- InPS4 (I-4, No. 82): DFT (LDA) volume per atom 22.6 Å³/atom [experiment: volume 23.87 Å³/atom (diffraction)]